Task: estimate the EAM (force field) result for WCu3Al2 (P63/mmc) (remark: doubtful: it relaxed to a cell whose proportions differ from the given one's by over 8%; without LO-TO splitting).
Answer: highest phonon wavenumber at q = 0 (without LO–TO splitting) 285 1/cm

Q: What does GAM give for SrGeS2 (P4/mmm) (remark: without LO-TO splitting)?
A: The highest phonon wavenumber at q = 0 (without LO–TO splitting) is 249 1/cm.

Q: What does PET-OMat-S (machine-learned potential) give for Zr3Ga4 (Immm) (remark: without LO-TO splitting)?
A: The highest phonon wavenumber at q = 0 (without LO–TO splitting) is 297 1/cm.

Q: What does PET-OMAD-S (machine-learned potential) give for In2GaAlSb4 (P3m1) (remark: without LO-TO splitting)?
A: The highest phonon wavenumber at q = 0 (without LO–TO splitting) is 300 1/cm.

Task: estimate the DFT (PBEsol) result for MnCu4ZnGaSn (P4/mmm) (remark: without LO-TO splitting).
Answer: highest phonon wavenumber at q = 0 (without LO–TO splitting) 245 1/cm

Task: estimate the PET-MAD-S 1.6 (machine-learned potential) result for AgPd2Zn (P4/mmm) (started as P4/mmm) (remark: without LO-TO splitting).
Answer: highest phonon wavenumber at q = 0 (without LO–TO splitting) 213 1/cm

Experiment gives CO2 (alpha-CO2 (cubic), Pa-3) a highest zone-centre phonon of 2344 cm⁻¹ (film, 65 K, infrared transmission spectroscopy).
Task: estimate the DFT-LDA result for CO2 (P42/mnm) (at 1 GPa) (remark: without LO-TO splitting).
Answer: highest phonon wavenumber at q = 0 (without LO–TO splitting) 2390 1/cm

Task: estimate the PET-MAD-S 1.6 (machine-learned potential) result for YTaGe (I4/mmm) (remark: without LO-TO splitting).
Answer: highest phonon wavenumber at q = 0 (without LO–TO splitting) 195 1/cm